Computed values

At the LDA level, selenious anhydride (SeO2) (space group Pmc2_1, no. 26) shows a theoretical band gap of 3.55 eV.
At the CAM-B3LYP level, Ag2K2Rb2AsP (space group Pm, no. 6) (remark: doubtful: it includes the strain energy of another functional's geometry) shows an energy relative to the composition-weighted average of RbKAgP and RbKAgAs in their P21/m forms of 0.592 meV per atom.
According to LDA, a sheet of As2O3 (space group C2) (2 layers) has an ionization energy of 6.07 eV.
At the r2SCAN level, a neutral Mg antisite on the Pb site (next to 3 S and 3 Se) in Pb3Mg2S4Se (space group C2/m, no. 12) (vs. pure elements, 30 atoms/cell) shows an E_f of -1.66 eV.
At the SCAN level, BaIrPtS4O2 (space group C2) (remark: doubtful: it includes the strain energy of another functional's geometry) shows an energy relative to the composition-weighted average of BaIrPtO6 and BaIrPtS6 in their P312 forms of -3.827 meV per atom.
According to PBEsol, a (100) film of LaPtRhGe2 (about 8 Å thick (on the ordered crystal's own axes), with Ni for the outermost Pt) has a ⟨d_NN⟩ of 2.541 Å, a height difference Δz between the highest and lowest atoms of 6.709 Å and a nearest-neighbour separation between a substitutional atom and the host film of 2.314 Å.
According to HSE06, a neutral Li vacancy (site 1 of 3) in Li5NbO5 (space group C2/c) (44-atom cell, from the pure elements) (remark: doubtful: it includes the strain energy of another functional's geometry) has an E_f of 5.15 eV.
At the r2SCAN level, Cu2SiS3 (space group Imm2, no. 44) shows a theoretical band gap of 0.41 eV. As measured, Cu2SiS3 (Cc) has a band gap of 2.56 eV (powder).